Computed values

Sc₂Se₃ [C2/c], yttrium substituting for scandium (site 1 of 2), 1/12 substitution; HSE06; theoretical widest gap near the Fermi level 1.482 eV; theoretical gap between filled and empty levels 1.482 eV [measured: undoped Sc2Se3 (Fddd): band gap = 2.13 eV]
Rb2CuVS4 [Fddd]; HSE06; theoretical widest gap near the Fermi level 2.361 eV; theoretical gap between filled and empty levels 2.361 eV
ZnCu₂SiS₃Se [Cm], cobalt substituting for copper, 1/8 substitution; HSE06; theoretical widest gap near the Fermi level 1.858 eV; theoretical gap between filled and empty levels 1.858 eV; net spin moment of the cell 2 μB; largest spin moment on one atom 1.844 μB
In₂ZnSe₄ [P-42m], neutral zinc vacancy, 28-site supercell; r2SCAN+D3(BJ)-ATM; theoretical widest gap near the Fermi level 0.647 eV; theoretical gap between filled and empty levels 0.647 eV [measured: undoped In2ZnSe4 (defect chalcopyrite, I-4): band gap = 1.82 eV (298 K)]
Ge3S2Se [P21/m], Te substituting for S (site 2 of 2), 1 in 8; HSE06; theoretical widest gap near the Fermi level 0.652 eV; theoretical gap between filled and empty levels 0.652 eV
SnMgF₆ [R-3], antimony substituting for tin, 1/4 substitution; optB86b-vdW; theoretical widest gap near the Fermi level 3.383 eV; theoretical gap between filled and empty levels 0.164 eV
pyrite-type SiN₂, ruthenium substituting for silicon, doped with 6.25% ruthenium; HSE06; theoretical widest gap near the Fermi level 3.291 eV; theoretical gap between filled and empty levels 1.749 eV; net spin moment of the cell 2 μB; largest spin moment on one atom 1.571 μB
Y₂CS [R-3m], phosphorus substituting for carbon, 1/7 substitution; HSE06; theoretical widest gap near the Fermi level 0.400 eV; theoretical gap between filled and empty levels 0.000 eV
In₅CuSe₈ [C2], neutral selenium vacancy (site 3 of 4), 28-site supercell; HSE06; theoretical widest gap near the Fermi level 1.429 eV; theoretical gap between filled and empty levels 1.429 eV [measured: undoped In5CuSe8 (phase not stated): band gap = 1.15 eV]
Si2GeSn [P3m1], Sb substituting for Sn (next to 3 Ge and 1 Si), 1 in 12; HSE06; theoretical widest gap near the Fermi level 0.259 eV; theoretical gap between filled and empty levels 0.000 eV
CdCN₂ [R-3m], tin substituting for cadmium, 1/8 substitution; HISS; theoretical widest gap near the Fermi level 3.096 eV; theoretical gap between filled and empty levels 3.096 eV
CaSeO₄ [Cmce], fluorine substituting for oxygen (site 1 of 3), 1/16 substitution; HSE06; theoretical widest gap near the Fermi level 3.334 eV; theoretical gap between filled and empty levels 2.207 eV; net spin moment of the cell 1 μB; largest spin moment on one atom 0.191 μB
LiO₂Cl, sulfur substituting for chlorine in a sheet, 1/8 substitution; LDA (remark: doubtful); theoretical widest gap near the Fermi level 1.908 eV
WSTe, isolated sheet; r2SCAN; theoretical widest gap near the Fermi level 1.299 eV; theoretical gap between filled and empty levels 1.299 eV
YBO₂Se [Cmc2₁], chlorine substituting for oxygen (next to 2 B), 1/12 substitution; LDA; theoretical widest gap near the Fermi level 1.862 eV; theoretical gap between filled and empty levels 0.000 eV [measured: undoped YBO2Se (Cmc21): band gap = 3.45 eV (optical)]
wurtzite-stannite Cu2HgGeS4 [Pmn21], Sn substituting for Ge, 1 in 4; B1WC; theoretical widest gap near the Fermi level 1.033 eV; theoretical gap between filled and empty levels 1.033 eV [measured: undoped Cu2HgGeS4 (high-temperature orthorhombic, Pmn21): band gap = 1.6 eV]
LiNbO3-type SnZnO₃, sodium substituting for tin, doped with 25% sodium; HSE06; theoretical widest gap near the Fermi level 1.748 eV; theoretical gap between filled and empty levels 0.000 eV; net spin moment of the cell 3 μB; largest spin moment on one atom 0.465 μB [measured: undoped SnZnO3 (R3c): band gap = 3.4 eV]
ordered W₀.₅Mo₀.₅STe, selenium substituting for sulfur (next to 1 Mo and 2 W) in a sheet, 1/12 substitution; rev-vdW-DF2; theoretical widest gap near the Fermi level 1.085 eV; theoretical gap between filled and empty levels 1.085 eV
Mg₂SeI₂, sulfur substituting for selenium in a sheet, 1/7 substitution; HSE06; theoretical widest gap near the Fermi level 3.532 eV; theoretical gap between filled and empty levels 3.532 eV
corundum-type In₂O₃; vdW-DF3-opt1; theoretical widest gap near the Fermi level 1.105 eV; theoretical gap between filled and empty levels 1.105 eV [measured: optical gap = 3.08 eV (rhombohedral (corundum-type), from the matched diffraction card and hexagonal indexing, powder, UV-visible absorption)]
MgHg2Te3 [Imm2], Ga substituting for Mg, 1 in 5; r2SCAN (remark: doubtful); theoretical widest gap near the Fermi level 0.360 eV; theoretical gap between filled and empty levels 0.000 eV
ullmannite-type IrSbSe, bismuth substituting for antimony, 1/8 substitution; DD-RSH-CAM; theoretical widest gap near the Fermi level 1.550 eV; theoretical gap between filled and empty levels 1.550 eV
Ag₃FrS₂ [P-3m1], neutral sulfur vacancy, 36-site supercell; RS-DDH; theoretical widest gap near the Fermi level 3.308 eV; theoretical gap between filled and empty levels 3.308 eV
ordered Ga₀.₅Al₀.₅P₀.₇₅Sb₀.₂₅ [Pm], selenium substituting for antimony, 1/4 substitution; SCAN; theoretical widest gap near the Fermi level 0.981 eV; theoretical gap between filled and empty levels 0.000 eV